Calculated properties

Q: What does DFT-r2SCAN give for Ce2Ni4AlSi3 (P-4m2, tetragonal)?
A: The formation energy is -0.78 eV per atom.

Task: estimate the DFT-r2SCAN result for a (001) slab of primitive tetragonal LuRh4B4 (remark: on (001), nearest to Lu and Rh).
Answer: energy of CH4's fragments side by side in r2SCAN 0.25 eV

Q: What does DFT-HSE06 give for LiGeSbTe3 (P3m1, trigonal)?
A: The computed least direct gap is 1.19 eV.

Q: What does DFT-r2SCAN give for face-centered cubic Y (non-spin-polarized)?
A: The formation energy is 0.09 eV per atom.

Q: What does DFT-r2SCAN give for Na2Zn2S3 (P21/c, monoclinic)?
A: The net magnetic moment is 0.00 μB per atom.

Task: estimate the r2SCAN, for the best-conducting or the mean polarisation result for Sc4SeS4 (I4/m) (wavelength: 633, thickness: 10).
Answer: energy of the lowest plasmon for the best-conducting or the mean polarisation 1.79 eV

Task: estimate the r2SCAN+rVV10 result for Pd3Te4 (C2/m, monoclinic).
Answer: formation energy -0.35 eV per atom

Task: estimate the DFT-r2SCAN result for a (100) slab of Sc8Ni2Ru (C2/m, monoclinic) (non-spin-polarized).
Answer: surface energy 1.44 J/m²

Q: What does r2SCAN+rVV10 give for La7Ta3W4O30 (R3, rhombohedral)?
A: The formation energy is -3.28 eV per atom.

Q: What does DFT-r2SCAN give for FeCo2 (P4/mmm, tetragonal)?
A: The density is 8.54 g/cm³, the energy above competing phases is 11 meV/atom, the cohesive energy is 4.84 eV/atom and the states at Fermi level is 0.72 per eV per atom.

Task: estimate the DFT-r2SCAN result for V5AlC2 (Immm).
Answer: formation energy -0.44 eV per atom

Q: What does vdW-DF3-opt2 give for Ca3Cu2Pb2P4 (R-3m, rhombohedral)?
A: The mean surface energy of the equilibrium shape is 0.39 J/m², the share of the equilibrium shape on its main form of face is 71 %, the flatness of the equilibrium shape is 4.72, the elongation of the equilibrium shape is 1, the sphericity of the equilibrium shape is 0.61 and the formation energy of a 5 nm particle is -0.644 eV per atom.

Q: What does DFT-HSE06 give for BaYCuS3 (Cmcm)?
A: The computed least direct gap is 2.40 eV, the density is 4.61 g/cm³ and the energy above competing phases is -58 meV/atom.

Task: estimate the DFT-r2SCAN result for Nb3AsTe3 (P63/m, hexagonal).
Answer: density 7.16 g/cm³, energy above competing phases -13 meV/atom, cohesive energy 4.78 eV/atom and states at Fermi level 0.35 per eV per atom

Task: estimate the DFT-PBEsol result for a (010) slab of La2Pd4Al3 (Cmce, orthorhombic).
Answer: surface energy 1.25 J/m²

Q: What does DFT-r2SCAN give for MnCo2Ga4 (R-3m, rhombohedral)?
A: The formation energy is -0.22 eV per atom.

Task: estimate the r2SCAN+rVV10 result for La2BiTe (I41/amd, tetragonal) (remark: 96% if the elements aren't told apart).
Answer: share of the equilibrium shape on its main form of face 63 %

Task: estimate the DFT-r2SCAN result for Fe4AlSi3 (R3, rhombohedral).
Answer: bulk modulus 179 GPa

Q: What does the study of doping limits (r2SCAN, against HSE06's band edges) give for orthorhombic SrGe2?
A: The n-type doping limit below the conduction-band bottom is -0.606 eV.

Task: estimate the DFT-r2SCAN result for CsYCdTe3 (Cmcm).
Answer: net magnetic moment 0.00 μB per atom

Task: estimate the DD-r2SCANH with spin-orbit coupling result for pyrochlore Y2Hf2O7.
Answer: excess of the least direct gap over the band gap by DD-r2SCANH 0.00 eV

Q: What does r2SCAN+rVV10 give for Sc5Te2 (Cmcm, orthorhombic)?
A: The shear modulus is 34 GPa and the Young's modulus is 88 GPa.

Q: What does DFT-HSE06 give for Sr2(O2)F2 (C2/m, monoclinic)?
A: The computed least direct gap is 5.46 eV, the density is 4.35 g/cm³ and the energy above competing phases is 19 meV/atom.

Q: What does r2SCAN+U give for Sr7Cu8MgO16 (I-4m2)?
A: The largest atomic moment is 0.54 μB and the magnetisation is 0.00 T.

Task: estimate the r2SCAN+U result for Mg2WMoO6 (P1, triclinic).
Answer: shear modulus 85 GPa and Young's modulus 221 GPa

Experiment gives PdSe2 (puckered pentagonal layered, Pbca) a work function of 4.88 eV (film, 20 layers, Kelvin probe force microscopy).
Q: What does DFT-r2SCAN give for the (0001) surface of 1T-PdSe2 (P-3m1)?
A: The work function is 5.30 eV.

Q: What does DFT-r2SCAN give for Sc3NiSi2 (Pnma, orthorhombic)?
A: The net magnetic moment is 0.00 μB per atom.

Q: What does r2SCAN+U give for Ba4MnTiO8 (Cmmm, orthorhombic)?
A: The density is 6.19 g/cm³ and the energy above competing phases is 8 meV/atom.

Q: What does r2SCAN+rVV10 give for a (021) slab of CsNd2Ag3Te5 (Cmcm, orthorhombic)?
A: The surface energy is 0.44 J/m².

Q: What does r2SCANh give for Ca6TiO8 (Fm-3m)?
A: The computed band gap is 4.92 eV.

Q: What does DFT-r2SCAN give for KGdS2 (R-3m, rhombohedral)?
A: The shear modulus is 29 GPa and the Young's modulus is 73 GPa.

Task: estimate the r2SCAN+rVV10 result for Li8BiSb2 (Immm, orthorhombic).
Answer: volume 19.1 Å³ per atom